| formula | space group | case | method | V/N [A^3/atom] | observed |
|---|---|---|---|---|---|
| Ag16Al8B8OS31 | P1 | - | B3LYP | 19 | - |
| GaCuCa | C2/m | - | r²SCAN | 20 | - |
| FeMn₂Ge₃ | Cmmm | - | r²SCAN | 15 | - |
| La4PdSi3 | Pmm2 | - | r²SCAN | 26 | - |
| Al₁₆YSb₁₅O₄₈ | R3 | - | optB86b-vdW | 14 | - |
| Al₅C₃N | P6₃mc | - | HSE06 | 11 | volume 11.22 Å³/atom (diffraction) |
| Hf₄Y₃N₈ | C2/m | - | r²SCAN | 13 | - |
| Sn₁₅MnMg₁₆O₄₈ | R3 | - | r2SCANh | 11 | - |
| PbSnB₂O₆ | R3̄ | - | r²SCAN | 12 | - |
| Al₈Ti₂₄C₃₁F | P4/mmm | spin polarisation off | r²SCAN | 10 | - |
| Cu3Au-type Pt₃Ti | - | - | r²SCAN | 15 | volume 14.80 Å³/atom (diffraction) |
| Y₂Si₃O₉ | P6₃/mcm | - | r²SCAN | 13 | - |
| Al₃MnTa₂ | P6₃/mmc | - | r2SCAN+rVV10 | 15 | - |
| CaY2O4 | Pnma | - | HSE06 | 14 | - |
| NiBiSe | P2₁3 | - | r2SCAN+rVV10 | 20 | - |
| W₂Zr | Fd3̄m | - | r²SCAN | 19 | volume 18.51 Å³/atom (diffraction) |